DFT results

We ran DFT (LDA) on tetragonal KLiTe in P4/nmm, tetragonal (+2% uniaxial strain along [001]) and found that its calculated minimum direct band gap is 2.492 eV.

Measurements on unstrained YC2 (CaC2 type, I4/mmm) find a resistivity of 30 μΩ cm (polycrystal, 293 K, hot-pressed, 3-20% porosity). Measurements on unstrained YC2 (tetragonal, I4/mmm) find a resistivity of 89 μΩ cm. When tetragonal YC2 in I4/mmm, tetragonal (-2% uniaxial strain along [001]) is calculated with DFT-r2SCAN, the softest optical mode frequency at q = 0 (negative if unstable) is 319.9 cm-1, the phonon-limited basal-plane resistivity at room temperature is 19.27 μΩ-cm, the phonon-induced electrical resistivity in the c direction at room temperature is 9.188 μΩ-cm, the λ is 0.589 and the electronic mean free path at room temperature is 7.697 nm.

We ran DFT-PBEsol on Hf2ZrC2N in I4mm and found that its second-order elastic constant C33 is 570.8 GPa, its second-order elastic constant C44 is 180.8 GPa, its polycrystalline Poisson's ratio ν (Hill average) is 0.196, its polycrystalline longitudinal elastic wave velocity vl is 6.882 km s⁻¹, its transverse sound velocity vt of the polycrystalline aggregate is 4.233 km s⁻¹ and its Debye temperature derived from elastic moduli is 605.8 K.

We ran DFT-r2SCAN on rhombohedral HfSiC2 in R3m, rhombohedral (+2% uniaxial strain along [0001], other dimensions held) (remark: doubtful) and found that its effective mass of electrons is 0.63 mₑ.

As measured, SnTe (Fm-3m) has a volume of 31.55 Å³/atom (diffraction). We ran DFT (LDA) on rock salt SnTe and found that its average volume per atom is 30.0 Å^3/atom.

We ran DFT-PBEsol on TiHfCN in P4/mmm and found that its Debye temperature derived from elastic moduli is 679.2 K.

We ran SevenNet-0 (machine-learned potential) on tetragonal Hf2Pd in I4/mmm, tetragonal (+0.5% biaxial strain in the (001) plane) (remark: without LO-TO splitting) and found that its top zone-centre optical mode is 152 cm-1.

We ran PBE0@PBE on rhombohedral RbYTe2 in R-3m, rhombohedral and found that its calculated band-gap energy is 2.68 eV.